Within TM, Ga3Cu2La (P6/mmm) ((10-10)-plane biaxial strain: +1.6%) is found to have a volume of 17 Å3/atom.
Within r2SCAN meta-GGA, Hg2Cd4Se2TeS3 (C2) is found to have a volume of 28 Å3/atom.
Within r2SCAN+rVV10, SrCa2Ga (P4/mmm) is found to have a volume of 35 Å3/atom.
Within Stillinger-Weber (force field), Hg5CdTe6 (P3m1) (+0.8% [0001] uniaxial strain) is found to have a volume of 34 Å3/atom.
NbHfC (Pmn21) was studied in optB86b-vdW, where its volume equals 15 Å3/atom.
PbMgNa2Se4 (I-4) (at 1 GPa) was studied in HSE06 hybrid DFT, where its volume equals 29 Å3/atom.
B2 CoGa (Pm-3m) was studied in optB88-vdW, where its volume equals 12 Å3/atom. In experiments on it, the volume is 11.92 Å³/atom (diffraction).
Within EAM (force field), Au3Ag2 (C2/m) (-2.4% biaxial strain in the (001) plane) is found to have a volume of 17 Å3/atom.
Within SevenNet-l3i5+D3(BJ) (machine-learned potential), Zr2CaTeO8 (Cmmm) ((001)-plane biaxial strain: -1.5%) is found to have a volume of 13 Å3/atom.
Within DFT-LDA, InTi3B (Pm-3m) is found to have a volume of 15 Å3/atom.
K3In2Cl5 (I4/mmm) was studied in PET-OMat-S (machine-learned potential), where its volume equals 33 Å3/atom.
CdZnCa8Ba2 (I4/mmm) was studied in MACE-MPA-0 (machine-learned potential), where its volume equals 40 Å3/atom.
Ta2BiInO8 (P-1) was studied in WC, where its volume equals 13 Å3/atom.
Sn3TeSe5 (R3) ((0001)-plane biaxial strain: -1.5%) was studied in DFT-LDA, where its volume equals 25 Å3/atom.
MgAg2I4 (P-42m) was studied in TM, where its volume equals 36 Å3/atom.
Within HSE12s, Ta2MnFeRu4 (I4/mmm) is found to have a volume of 15 Å3/atom.
Within DFT-LDA, AlGaLi2Se4 (I-42m) is found to have a volume of 22 Å3/atom.
Within DFT (PBEsol), ZrMoHfCN2 (Cmcm) is found to have a volume of 11 Å3/atom.
Zn2PdZr3 (P4mm) was studied in vdW-DF2, where its volume equals 20 Å3/atom.
α-BiB3O6 (C2) was studied in DFT (PBEsol), where its volume equals 12 Å3/atom. Experiment gives it a volume of 11.13 Å³/atom (diffraction).
Within MS0, IrGe2 (Fm-3m) is found to have a volume of 17 Å3/atom.
Within HSE06 hybrid DFT, Mg3Zr2TiPd6 (Immm) is found to have a volume of 17 Å3/atom.
InScF6 (Fm-3m) was studied in PET-MAD-S 1.6 (machine-learned potential), where its volume equals 17 Å3/atom.
ordered PtSe1.2Te0.8 (P3m1) (at 1 GPa) was studied in BEEF-vdW, where its volume equals 23 Å3/atom.